According to r2SCAN+U, NaV(AsO4)(CO3) [P2_1] has a volume of 13.8 Å³ per atom. At the r²SCAN level, Y4Co3Ga16 [P4/mmm] shows a volume of 17.1 Å³ per atom. At the r2SCAN+U+rVV10 level, ScInCrCl6 [C2] shows a volume of 27.6 Å³ per atom. At the r²SCAN level, Ca3Ni2Ga4 [C2/m] shows a volume of 20.3 Å³ per atom. At the r2SCAN+rVV10 level, PtZr6Br15 [Im-3m] shows a volume of 28.4 Å³ per atom. At the r²SCAN level, La2GaSi2 [C2/m] shows a volume of 24.3 Å³ per atom. At the r²SCAN level, RbThTcN4 [P2_1/m] shows a volume of 19.9 Å³ per atom. At the r²SCAN level, Pd4AgZn3 [Pmmm] shows a volume of 14.5 Å³ per atom. According to r²SCAN, Hf5Ni2Ir [I4/mcm] has a volume of 18.1 Å³ per atom. At the r²SCAN level, HfTi2Sn [Cmcm] shows a volume of 19.2 Å³ per atom. According to r²SCAN, LaTmS3 [P21/m] has a volume of 23.4 Å³ per atom. In experiments on LaTmS3 (Pnma), the volume is 23.19 Å³/atom (193 K, diffraction). According to r²SCAN, Rb2ZrW3O12 [R-3m] has a volume of 15.7 Å³ per atom. At the r²SCAN level, Ba3Mg7Ge4 [C2/m] shows a volume of 26.1 Å³ per atom. According to r²SCAN, Ti2CuAu [P4/mmm] has a volume of 15.5 Å³ per atom. According to r²SCAN, Sc2Pt3AuSi4 [P-4m2] has a volume of 16.6 Å³ per atom. At the r²SCAN level, Ti2FeCoRh2Al2 [P-4m2] shows a volume of 13.2 Å³ per atom. According to r2SCAN+rVV10, Fr2Tl3Cl5 [C2/m] has a volume of 36.8 Å³ per atom. At the r²SCAN level, La2Cu3Ga4Al [P-4m2] shows a volume of 18.7 Å³ per atom. At the r2SCAN+rVV10 level, Cs2KTaPo4 [I-42m] shows a volume of 45.8 Å³ per atom. At the r2SCAN+U level, Mn7F16 [R-3] shows a volume of 13.6 Å³ per atom. According to r2SCAN+rVV10, Rb3LiU2Se6 [C2/m] has a volume of 30.3 Å³ per atom. At the r²SCAN level, TlPb2TaO6 [C2/m] shows a volume of 14.3 Å³ per atom. According to r2SCAN+U, Pb3Cu3(PO4)4 [C2/c] has a volume of 13.6 Å³ per atom. At the r²SCAN level, BaN2F [Pmmn] shows a volume of 17.2 Å³ per atom. According to r2SCAN+rVV10, C11H11N3O [P-1] has a volume of 9.2 Å³ per atom. According to r2SCAN+rVV10, K2TcOCl5 [Pnma] has a volume of 23.6 Å³ per atom. According to r²SCAN, KLiCu2Te2 [C2/m] has a volume of 24.4 Å³ per atom. At the r²SCAN level, CaPd4Sb2 [P4_2/mnm] shows a volume of 19.5 Å³ per atom. According to r²SCAN, NaSeO2Br [P2_1/m] has a volume of 18.2 Å³ per atom. According to r²SCAN, KGaPH [P3m1] has a volume of 19.9 Å³ per atom. According to r2SCAN+rVV10, AuSn4Sb5 [I4/mmm] has a volume of 27.2 Å³ per atom. According to r²SCAN, Ca2RhPd3As4 [P-4m2] has a volume of 18.8 Å³ per atom.